Calculated properties

According to r2SCAN+SOC, Pt2Zn2Ga in P-3m1 has a formation energy from the elements of -0.50 eV per atom.

According to vdW-DF-cx, monoclinic AsN$_{6}$PZn$_{4}$ in Cm, No. 8 has a hole eff. mass (directional harmonic avg.) of 0.854 m0.

According to mBEEF, hexagonal CdPbSSe in P-6m2, No. 187 has an atomic volume of 25.2 Å3/atom.

At the PET-OMat-S+D3(BJ) (machine-learned potential) level, Sc4In3N7 in R3m (remark: without LO-TO splitting) shows a highest-frequency Γ mode without LO–TO splitting of 629 1/cm.

According to PBEsol, Sc6TaSbO2 in Fm-3m (on the lattice of Sc6TaNbO2) has a density of states N(E) averaged over approximately E$_{F}$ ± 0.2 eV of 1.154 states/eV per atom.

According to HSE06, monoclinic Ag$_{3}$BiO$_{6}$Tl$_{2}$ in C2/m, No. 12 ((100)-plane biaxial strain: +1.6%) has a theoretical lowest direct bandgap of 2.423 eV, a strain energy of 2.864 meV per atom and a direction-averaged in-plane stress σ$_{ip}$ (positive for tension) of 1.710 GPa.

According to r²SCAN, Sc3Al2GaN6 in P3m1 has an atomic volume of 12.5 Å3/atom.

At the PBEsol+DMFT level, monoclinic Fe$_{2}$Mn$_{2}$PdPt in P2/m, No. 10 (remark: not the ground state) shows a largest local d moment surviving at long times in the paramagnet of 3.670 Bohr magnetons and a largest instantaneous d-shell magnetic moment of 3.808 Bohr magnetons.

According to r2SCAN-L, hexagonal AlPt$_{3}$ in P-6m2, No. 187 has a formation energy from the elements of -0.49 eV per atom. Experiment gives AlPt3 (P4/mbm) a formation enthalpy of -0.7255 eV/atom (quoted from the de Boer 1988 and Pretorius 1991 compilations).

At the PBEsol level, Y2CN2O2 in P-3m1 shows a formation energy from the elements of -2.29 eV per atom.

At the r2SCAN+rVV10 level, rhombohedral ordered GeS$_{0.5}$Te$_{0.5}$ in R3m, No. 160 (at p = 6 GPa) shows a lowest optical phonon frequency at Γ (imaginary shown as negative) of 51.92 1/cm.

According to r²SCAN, rock-salt InSe ((001)-plane biaxial strain: +1.5%) has a mass per unit volume of 6.312 g cm⁻³ and a longest center-to-vertex distance in the Se coordination polyhedron of 2.975 Å. In the lab, unstrained InSe (phase not stated) shows a density of 5.55 g/cm³.

At the PBEsol level, monoclinic F$_{6}$In$_{2}$Zr in C2/m, No. 12 shows an atomic volume of 19.1 Å3/atom.

At the vdW-DF-C09 level, Al3In2NAs4 in Imm2 shows a formation energy from the elements of -0.33 eV per atom.

According to HSE06+D3(BJ), skippenite (Bi2Se2Te) in R-3m has an atomic volume of 28.9 Å3/atom. Measurements on Bi2Se2Te (R-3m) find a volume of 29.43 Å³/atom (diffraction).

According to LDA, rhombohedral BGaP$_{2}$ in R3m, No. 160 has a theoretical lowest direct bandgap of 1.311 eV.

At the HSE06 level, trigonal Al$_{3}$AsNP in P3m1, No. 156 (at p = 8 GPa) shows a theoretical band-gap energy of 0.24 eV.

At the PBEsol level, CdP$_{2}$Sn chalcopyrite (shear strain of +2.25% between the [001] and [100] directions) shows a strain energy of 1.623 meV per atom and a shear stress σ$_{s}$ of 0.923 GPa.

According to WC, alpha′-Ag$_{3}$In in Pm-3m, No. 221 (under uniaxial strain of -0.5% in the [111] direction) (remark: doubtful: the k-mesh, or the interpolation on it, may be too coarse; without LO-TO splitting) has a highest-frequency Γ mode without LO–TO splitting of 166 1/cm.

According to PBE0, orthorhombic ClO$_{2}$Rb in Cmcm, No. 63 has a theoretical band-gap energy of 4.97 eV.

According to rVV10, trigonal S$_{3}$SeVZr in P3m1, No. 156 (in the unit cell of ZrSnS$_{3}$Se) has a lowest optical phonon frequency at Γ (imaginary shown as negative) of -134.5 1/cm.

At the r2SCAN+D4 level, tetragonal BaO$_{2}$ in I4/mmm, No. 139 (under uniaxial strain of -0.75% in the [110] direction) shows an atomic volume of 16.4 Å3/atom. When unstrained BaO2 (I4/mmm) is measured, the volume is 16.33 Å³/atom (diffraction).

At the B1WC level, tetragonal H$_{2}$SeSr$_{2}$ in I4/mmm, No. 139 shows a theoretical band-gap energy of 3.18 eV.

According to rev-vdW-DF2, triclinic Au$_{2}$GaInSeTe$_{3}$ in P1, No. 1 (at p = 6 GPa) has an atomic volume of 25.8 Å3/atom.

According to PBEsol, Pt3Ag5 in R-3m has a modulus of rigidity (Hill average) of 51.69 GPa, a Young's modulus (Voigt–Reuss–Hill average) of 141.3 GPa, an elastic constant C$_{11}$ of 280.1 GPa, an elastic constant C$_{12}$ of 142.6 GPa, an elastic constant C$_{13}$ of 121.1 GPa and an elastic constant C$_{33}$ of 261.4 GPa.

According to B3LYP, orthorhombic CSi in Imm2, No. 44 has a theoretical lowest direct bandgap of 3.177 eV. In the lab, CSi (cubic, F-43m) shows a smallest direct gap of 6.0 eV (300 K).

At the GFN1-xTB (tight binding) level, orthorhombic AsGa$_{5}$NP$_{3}$ in Imm2, No. 44 shows a modulus of rigidity (Hill average) of 36.63 GPa, a Young's modulus (Voigt–Reuss–Hill average) of 93.38 GPa, an isotropic Poisson ratio (VRH) of 0.275, an empirical Vickers hardness estimate of 5.531 GPa, a longitudinal sound velocity v$_{l}$ (polycrystalline) of 5.263 km s⁻¹ and an isotropic aggregate V$_{S}$ of 2.933 km s⁻¹.

At the PBEsol level, monoclinic AuBi$_{3}$Ni in P2$_{1}$/m, No. 11 shows an atomic volume of 24.0 Å3/atom.

According to PBEsol, TiSnS4 in I-4 has a Debye temperature from elastic constants of 195.6 K.

At the r²SCAN level, orthorhombic AlMnSn in Pnma, No. 62 shows an atomic volume of 15.3 Å3/atom.

At the PBEsol level, tetragonal PdTaTi$_{2}$ in P4/mmm, No. 123 shows an intrinsic resistivity at 300 K of 19.5 micro-ohm cm.

At the PBEsol level, orthorhombic Au$_{2}$BaP$_{4}$ in Fddd, No. 70 shows an atomic volume of 21.9 Å3/atom. Experimentally, it has a volume of 22.54 Å³/atom (293 K, diffraction).